ordered TlGaSe0.5Te1.5 (Cmmm); DFT (PBEsol); formation energy -0.40 eV per atom
ordered Si0.25Ge0.75O2 (Immm), (001)-plane biaxial strain: +3%; DFT (PBEsol); volume 9.5 Å³ per atom
cuprite dicopper oxide, (110)-plane biaxial strain: +2.4%; rigid-ion Morse (force field); energy relative to the unstrained cell 3.559 meV/atom; mean in-plane stress, positive in tension 1.931 GPa
ZrMo3N4 (zirconium molybdenum nitride) (P2/m); PET-MAD-S 1.6 (machine-learned potential); lowest optical phonon at the zone centre (negative if imaginary) -240.4 cm⁻¹
wurtzite AlN (P63mc), +2.4% biaxial strain in the (11-20) plane, other dimensions held; PBE+D3 (remark: without LO-TO splitting); highest zone-center phonon frequency 682 cm⁻¹ [experiment: AlN (F-43m): highest zone-centre phonon = 646 cm⁻¹ (film, infrared spectroscopic ellipsometry)]
ordered Sn0.4Ge0.6Se0.6Te0.4 (R3m); DFT (PBE); transverse speed of sound in a polycrystal 1.620 km/s; elastic Debye temperature 178.1 K
NiIrGe (nickel iridium germanide) (P4/nmm); DFT (PBEsol); density of states within about 0.2 eV of the Fermi level 0.894 states/eV per atom
CuSnO2, sheet, -0.75% biaxial strain in its plane; DFT (PBEsol) (remark: doubtful); density of states within about 0.2 eV of the Fermi level 0.229 states/eV per atom
TaNb2C3 (tantalum niobium carbide) (Immm); DFT (PBE); density of states within about 0.2 eV of the Fermi level 0.323 states/eV per atom
Hf3ZrO8 (C222); PET-OMat-S (machine-learned potential); bulk modulus 183 GPa
Cr-Co-Hg-Zn compound CrCoHgZn (P4mm), at 8 GPa; DFT (PBE); net magnetic moment 1.08 μB per atom
Bi2O2Se (I4/mmm), -0.8% biaxial strain in the (110) plane; SCAN; calculated band gap 0.74 eV
KRuHf2O6 (potassium ruthenium hafnium oxide) (C2/m); DFT (PBE); density 6.440 g/cm³; mean distance to the nearest neighbour 2.068 Å; lattice constant a 11.26 Å; lattice constant b 5.698 Å; lattice constant c 5.367 Å; β of the conventional cell 117.3 °
ZrTiSiGe (Pmm2), +1.5% uniaxial strain along [100]; DFT (PBEsol); volume 16.6 Å³ per atom
ordered In0.4Ga0.4Al0.2P (R3m), (0001)-plane biaxial strain: -1.2%; r2SCAN meta-GGA; strain normal to the (0001) plane 0.610 %
LaAgOS (lanthanum silver oxysulfide) (P3m1), +6.75% shear, axes [1-100] and [0001]; HSE06 hybrid DFT; calculated smallest direct gap 0.817 eV